Sc2Rh4Ga3 (C2/m, no. 12) by r2SCAN → calculated band gap 0.0 eV
monoclinic GeO2 by HSE06 → calculated band gap 4.1 eV; vs expt.: GeO2 (rutile, P42/mnm): band gap 4.68 eV (10 K, optical absorption)